Calculated properties

## Sn2Pb3Si3 (Cmm2)
PET-MAD-S 1.6 (machine-learned potential) results
lowest optical phonon frequency at Γ (imaginary shown as negative): 23.87 cm⁻¹

## RbY2InS4 (P-6m2), +1% equibiaxial strain in (11-20)
GGA-PBEsol results
volume: 25.8 A^3/atom

## LuB2C2 (P4/mbm)
GGA-PBEsol results
volume: 9.5 A^3/atom
observed: volume 9.76 Å³/atom (diffraction)

## Zr5Nb3 (P4/mmm)
GGA-PBEsol results
c33: 137.5 GPa
c44: 19.99 GPa
Poisson's ratio from the Hill-averaged bulk and shear moduli: 0.415
polycrystalline longitudinal sound velocity: 4.312 km/s
speed of sound (shear waves, polycrystal): 1.640 km/s
Debye temperature derived from elastic moduli: 203.6 K

## post-perovskite MgGeO3, +2.25% [010] uniaxial strain
r²SCAN results
E_strained − E_unstrained: 4.709 meV per atom
σ (uniaxial, tension positive): 7.358 GPa

## Cd7S4Se3 (Imm2)
r2SCAN+D4 results
electron band mass: 0.13 m₀

## HfZr3C2As2 (P3m1)
GGA-PBEsol results
remark: doubtful: the average over energy may be far from the value at the Fermi level itself, and can even change the other way
DOS near EF (about ±0.2 eV): 0.621 states/eV per atom

## BeCd3Te4 (I-42m)
r²SCAN results
compression modulus: 45 GPa

## HfGeO4 (Cmmm)
rSCAN results
volume: 10.9 A^3/atom
observed: HfGeO4 (I41/a): volume 10.34 Å³/atom (diffraction)

## IrWO5 (I4mm)
HSE results
calculated band gap: 0.00 eV

## Zn5Se3STe (Cm)
r²SCAN results
polycrystalline longitudinal sound velocity: 4.465 km/s
speed of sound (shear waves, polycrystal): 2.402 km/s
Debye temperature derived from elastic moduli: 280.2 K

## LaMn2O6 (P-31m)
BEEF-vdW results
formation energy: -2.22 eV/atom

## MoRuNi2 (C2/m)
HSE results
DOS near EF (about ±0.4 eV): 0.581 states/eV per atom

## CoSn2 (I4/mcm)
GGA-PBEsol results
DOS near EF (about ±0.4 eV): 0.556 states/eV per atom
frequency of the highest optical mode at Γ in the computed cell: 230.3 cm⁻¹

## BeHgGeTe4 (I-4)
r2SCAN0 results
volume: 30.1 A^3/atom

## chalcopyrite CuAlSe2, +2.25% strain along [110], no Poisson relaxation
GGA-PBEsol results
E_strained − E_unstrained: 3.886 meV per atom
σ (uniaxial, tension positive): 2.563 GPa

## Ga4P3As (P3m1)
HISS results
calculated band gap: 2.16 eV
observed: GaP0.75As0.25 (alloy, F-43m): band gap 2.12 eV (300 K, indirect, single-crystal epitaxial film, optical measurement)

## AgTlGeCl6 (P312)
GGA-PBEsol results
remark: without LO-TO splitting
maximum zone-center phonon frequency (no LO-TO splitting): 286 cm⁻¹

## MgSnPAs (Cc)
GGA-PBEsol results
remark: doubtful
static εr: 13.2

## Y2Sc2AlN5 (Immm)
HSE results
theoretical density: 4.975 g/cm^3
⟨dNN⟩: 2.224 Å
cell parameter a: 3.233 Å
length of lattice vector b: 4.649 Å
c lattice constant: 16.20 Å
average distance from the Al site to its 6 nearest neighbors: 2.243 Å

## Bi3SbSe2Te4 (R3m)
r2SCAN+D3(BJ) results
remark: without LO-TO splitting
maximum zone-center phonon frequency (no LO-TO splitting): 175 cm⁻¹

## GaAl2N3 (P-3m1), at 2 GPa
DFT-LDA results
volume: 8.4 A^3/atom

## Sc2N (I41/amd)
GGA-PBEsol results
compression modulus: 119 GPa

## LaHF2 (R3m)
rVV10 results
harmonic mean of the directional hole effective masses: 2.904 m₀
G_VRH: 32.69 GPa
VRH Young's modulus: 83.04 GPa
c11: 164.6 GPa
c12: 61.96 GPa

## zinc-blende GaN (F-43m)
PET-OMAD-S (machine-learned potential) results
polycrystalline longitudinal sound velocity: 7.156 km/s
speed of sound (shear waves, polycrystal): 4.046 km/s
Debye temperature derived from elastic moduli: 595.6 K
observed: GaN (P63mc): longitudinal speed of sound 7.799 km/s (single crystal, average of measured single-crystal elastic constants), transverse speed of sound 4.44 km/s (from the single-crystal elastic constants), Debye temperature 653 K (single crystal, from elastic constants, average of measured single-crystal elastic constants)

## FeC4O4 (Ibam)
rVV10 results
lowest optical phonon frequency at Γ (imaginary shown as negative): 54.29 cm⁻¹

## Eu2FeH6 (Fm-3m)
HSE results
net spin moment: 1.56 μB/atom

## TlGaCl5F (P1)
GGA-PBEsol results
compression modulus: 28 GPa

## Al4P2AsSb (Amm2), -1.5% equibiaxial strain in (001)
GGA-PBEsol results
remark: doubtful: the gap is so narrow that the bands may be crossed or inverted
calculated band gap: 0.14 eV

## RbAgC2 (P4/mmm)
r²SCAN results
remark: without LO-TO splitting
maximum zone-center phonon frequency (no LO-TO splitting): 2013 cm⁻¹
observed: highest zone-centre phonon 1961 cm⁻¹ (powder, Raman)

## Ca2SiTe4 (I-42m)
r²SCAN results
calculated smallest valence-to-conduction band gap at the same k-point: 1.782 eV

## BaBiO2I (I4mm)
r²SCAN results
calculated smallest valence-to-conduction band gap at the same k-point: 2.605 eV